DFT results

- EuGe2-type BaSi2, -1.2% uniaxial strain parallel to [0001]: HSE06 (remark: without LO-TO splitting) highest-frequency Γ mode without LO–TO splitting 410 cm^-1; vs measured: BaSi2 (orthorhombic, Pnma): highest zone-centre phonon 486 cm⁻¹ (film, Raman microscopy)
- Hg4S2SeTe [I-4, no. 82]: Stillinger-Weber (force field) (remark: without LO-TO splitting) highest-frequency Γ mode without LO–TO splitting 338 cm^-1
- Ca2NPtZn [P4/mmm, no. 123]: HSE06 (remark: without LO-TO splitting) highest-frequency Γ mode without LO–TO splitting 618 cm^-1
- AuCs5O2Te [P4/mmm, no. 123]: HSE06 (remark: without LO-TO splitting) highest-frequency Γ mode without LO–TO splitting 573 cm^-1
- ordered PbSi0.5Ge1.5 [Cm, no. 8]: PET-OMat-S (machine-learned potential) (remark: without LO-TO splitting) highest-frequency Γ mode without LO–TO splitting 341 cm^-1
- LiTiPdAl [F-43m]: PBEsol (remark: without LO-TO splitting) highest-frequency Γ mode without LO–TO splitting 444 cm^-1
- Rh3In [Pm-3m]: SG4 (remark: without LO-TO splitting) highest-frequency Γ mode without LO–TO splitting 226 cm^-1
- Cd3MgSe6Zn2 [P3m1, no. 156], (11-20) biaxial strain, ε = +1.6%: PBEsol (remark: without LO-TO splitting) highest-frequency Γ mode without LO–TO splitting 299 cm^-1
- As4BGaIn2 [Pmm2, no. 25]: r2SCAN (remark: without LO-TO splitting) highest-frequency Γ mode without LO–TO splitting 547 cm^-1
- AlIr2Ti [Fm-3m, no. 225]: PBEsol (remark: without LO-TO splitting) highest-frequency Γ mode without LO–TO splitting 315 cm^-1
- BiGa2S8Sb [Cmmm, no. 65]: r2SCAN (remark: without LO-TO splitting) highest-frequency Γ mode without LO–TO splitting 362 cm^-1
- AgCuSc2Se4 [I-42m]: r2SCAN (remark: without LO-TO splitting) highest-frequency Γ mode without LO–TO splitting 274 cm^-1